First-principles data

At the r²SCAN level, a freestanding sheet of S2 Zr1 shows an ionization energy of 6.81 eV.

At the WC level, hexagonal LaCl3 (remark: doubtful) shows an effective mass of electrons of 8.18 m₀.

According to mBJ, Ge1 S2 Se2 Si1 (space group C2, monoclinic) has an effective mass of electrons of 0.55 m₀.

According to PBE, Ni3 Sb4 Zr3 (space group I-43d, cubic) has a volume per atom of 19.0 Å³/atom. In the lab, it shows a volume of 18.60 Å³/atom (295 K, diffraction).

According to r²SCAN, α-Fe has a total magnetic moment per atom of 2.67 μB/atom. In the lab, it shows a saturation moment per atom of 2.2 μB (bcc).

At the PBE+D3(BJ) level, ordered RuSe1.5Te0.5 (space group P3m1, trigonal) shows a calculated Eg of 0.00 eV.

At the MACE-MPA-0 (machine-learned potential) level, Al3 Ni1 Ti2 (space group Pmm2, orthorhombic) (remark: without LO-TO splitting) shows a highest Γ-point phonon frequency of 348 1/cm.

According to PBE, Cr5 N6 Ta1 (space group P-6m2, hexagonal) ((0001) in-plane biaxial strain of +1.5%) has a volume per atom of 8.8 Å³/atom.

At the vdW-DF-cx level, ordered PbS0.5Se0.5 (space group R-3m, rhombohedral) shows a compression modulus of 54 GPa.

At the PBE+D3(BJ) level, Ga3 In1 S2 Se2 (space group P3m1, trigonal) (+2% strain along the [11-20] axis, no transverse cell relaxation) shows an average nearest-neighbor distance ⟨dNN⟩ of 2.468 Å, a shortest In–neighbor distance in the first coordination shell of 2.603 Å and a d_max from In to its first coordination shell of 2.618 Å.

According to PBE, Al2 As3 Ga1 (space group P3m1, trigonal) ((0001) in-plane biaxial strain of +1.2%) has a volume per atom of 24.1 Å³/atom.

At the PBEsol level, ordered Sc0.75Al0.25N (space group C2/m, monoclinic) shows a volume per atom of 10.5 Å³/atom.